First-principles data

At the DFT (r2SCAN) level, Co2PtCu in P4mm, #99 shows a lowest zone-centre optic mode frequency (negative when imaginary) of 114.0 1/cm.
At the DFT (r2SCAN) level, Co4CuIn3 in P3m1, #156 shows a mean atomic volume of 15.5 Å³/atom.
At the BEEF-vdW level, Ag3Cd2F7 in I4/mmm (at 16 GPa) shows a mean atomic volume of 13.9 Å³/atom.
At the DFT (LDA) level, Cd2Hg2ZnSe5 in I-4m2 (+1% uniaxial strain along [001]) shows a calculated band gap of 0.00 eV.
According to DFT (r2SCAN), V6AgSe8 in R-3 has an elastic stiffness constant C33 of 187.4 GPa, an elastic stiffness constant C44 of 14.30 GPa, a ν (Hill average) of 0.363, a speed of sound (longitudinal, polycrystalline) of 4.064 km s⁻¹, a S-wave velocity of the polycrystalline material of 1.885 km s⁻¹ and a θD from elastic constants of 236.0 K.
According to r²SCAN+D3(BJ), YHBrI in P-3m1, #164 has a lattice parameter a of 3.905 angstrom, a c of 14.74 angstrom, a ρ of 5.063 g/cm³ and an average nearest-neighbor distance of 2.631 angstrom.
At the DFT-PBEsol level, Sc2Mn3Fe in P6_3/mmc, #194 shows a ΔHf of -0.21 eV/atom.
At the hybrid DFT (HSE06) level, Ti4Rh4Bi3As in P-43m, #215 shows a ρ of 9.527 g/cm³, an average nearest-neighbor distance of 2.610 angstrom, a lattice parameter a of 6.104 angstrom and a mean distance between the bismuth site and the 4 closest atoms of 2.679 angstrom.
At the Stillinger-Weber (force field) level, CdHg5SSe5 in P3m1, #156 shows a mean atomic volume of 27.6 Å³/atom.
At the DFT (r2SCAN) level, CsKUBr6 in F-43m, #216 (remark: doubtful) shows a density of electronic states g(E) within roughly 0.2 eV on either side of the Fermi level of 0.946 states/eV per atom and a spin polarization near EF of 100 %.
At the SOGGA11 level, Na5NpO6 in C2/m, #12 shows an average high-frequency dielectric constant of 3.021 and an orientationally averaged refractive index in the long-wavelength limit of 1.738.
At the DFT-PBEsol level, Y3PSb2 in P-3m1, #164 shows a lowest zone-centre optic mode frequency (negative when imaginary) of 93.25 1/cm.
According to DFT (r2SCAN), U2Fe3Si in P63/mmc (remark: doubtful: it includes the strain energy of another functional's geometry) has a ΔHf of -0.13 eV/atom.
At the hybrid DFT (HSE06) level, MnCo3Pd in Imm2, #44 (remark: doubtful: it includes the strain energy of another functional's geometry) shows a ΔHf of 0.01 eV/atom.
According to DFT-PBEsol, U3O8 in Cmmm (started as C222) has a mean atomic volume of 14.9 Å³/atom. In experiments on U3O8 (C222), the volume is 15.08 Å³/atom (diffraction).
At the optPBE-vdW level, InGaBi2 in I-42d, #122 (remark: doubtful: it includes the strain energy of another functional's geometry) shows a ΔHf of 0.03 eV/atom.